{"compound": "NiOs3Sb3As5", "space_group": "Pm", "system": "-2% biaxial strain in the (001) plane", "method": "PET-OMat-S (machine-learned potential)", "average volume per atom [Å3/atom]": 18.4}
{"compound": "Li4AlGa3O8", "space_group": "P1", "system": "+2.4% biaxial strain in the (001) plane", "method": "WC", "computed band gap Eg [eV]": 3.51}
{"compound": "Sn6CuAu5", "space_group": "P-3m1", "method": "DFT-r2SCAN", "density of electronic states g(E) within roughly 0.4 eV on either side of the Fermi level [states/eV per atom]": 0.318}
{"compound": "Ti3ZrO8", "space_group": "P3m1", "method": "DFT-r2SCAN", "computed band gap Eg [eV]": 3.86}
{"compound": "Al2InSc3N6", "space_group": "Cm", "system": "+1.5% biaxial strain in the (001) plane", "method": "SevenNet-l3i5 (machine-learned potential)", "average volume per atom [Å3/atom]": 11.0}
{"compound": "NbSrSbS6", "space_group": "P312", "system": "-1.5% uniaxial strain along [0001]", "method": "MACE-MPA-0 (machine-learned potential)", "average volume per atom [Å3/atom]": 25.8}
{"compound": "Ir5Ce", "space_group": "P6/mmm", "system": "at 20 GPa", "lab value": "Ir5Ce (P6/mmm) at ambient pressure: volume 17.43 Å³/atom (diffraction)", "method": "DFT-PBEsol", "average volume per atom [Å3/atom]": 16.0}
{"compound": "AlBaSiH", "space_group": "P3m1", "system": "+1% biaxial strain in the (0001) plane", "method": "rSCAN", "effective mass of electrons [m₀]": 0.28}